- GaBN₂ (112̄0) surface [P3m1], t_film = 4.3 Å: r²SCAN EA 3.51 eV
- SrCa2Te3 [Immm], (001) surface, 20.4 Å film: LDA EA 3.53 eV
- triclinic WCuO₄ (110) surface, t_film = 10.3 Å: r²SCAN (remark: not the ground state) EA 6.04 eV
- SnSe (110) surface [I4/mmm], t_film = 6.0 Å: HSE06 EA 3.74 eV; vs measured: SnSe (orthorhombic (GeS-type, Pnma)): electron affinity 4.03 eV ((100) face, photoemission plus optical absorption)
- HgCd₂Te₃ (010) surface [Imm2], t_film = 20.7 Å: optB86b-vdW EA 4.61 eV
- In3AlAs2Sb2 [P3m1], (11-20) surface, 4.4 Å film: HSE06 EA 3.43 eV
- SnZn₂SiAs₄ (100) surface [I4̄2m], t_film = 14.2 Å: PBEsol EA 4.80 eV
- In₃P₂As (010) surface [Cc], t_film = 12.6 Å: r²SCAN EA 4.04 eV
- SnPtSe, (100)-cut slab, around 9 angstroms thick, outermost tin swapped out for germanium: HSE06 EA 4.58 eV
- Zn₃Mg₂Se₅ (100) surface [I4̄m2], t_film = 8.1 Å: WC EA 3.56 eV
- Cd₄MgO₅, (001)-cut slab, around 9 angstroms thick, outermost cadmium swapped out for mercury: r²SCAN EA 5.08 eV
- AuAgCl₄ [C2/c], isolated sheet, 1-layer-thick film: HISS+SOC EA 5.31 eV
- IrTi₂O₅ (001) surface [C2/m], t_film = 9.7 Å: HSE06 EA 2.81 eV
- Ga₂PAs, (010)-cut slab, ~14 Å thick ({11-20} of the parent hexagonal lattice), outermost As replaced by Sb: r²SCAN EA 4.17 eV
- Cu₂O₃ (010) surface [Fdd2], t_film = 11.9 Å: HLE16 EA 8.46 eV
- GaCl [C2/m], isolated sheet, 1-layer-thick film: rVV10 EA 4.61 eV
- TiEuO₃Cl, (100)-cut slab, around 9 angstroms thick, outermost oxygen swapped out for sulfur: HSE06 EA 5.86 eV
- Pb3SnS4 [R-3m], (10-10) surface, 3.6 Å film: PBEsol EA 3.85 eV
- WCaBa₂O₆ (010) surface [C2/m], t_film = 8.8 Å: SG4 EA 2.64 eV
- SnNaF₂Cl (001) surface [P2₁/m], t_film = 7.7 Å: vdW-DF3-opt2 EA 2.66 eV
- YScN2 [I41/amd], (110) surface, 6.6 Å film: r2SCAN+D3(BJ)-ATM EA 1.73 eV
- MnTlCl₃ (001) surface [Pnma], t_film = 21.7 Å: HSE06 EA 3.24 eV
- Bi₃ScO₆ (010) surface [P2₁/c], t_film = 9.2 Å: LDA EA 3.53 eV
- MnBaAs₂O₈ (100) surface [C2/m], t_film = 8.1 Å: PBEsol+U (remark: not the ground state) EA 6.32 eV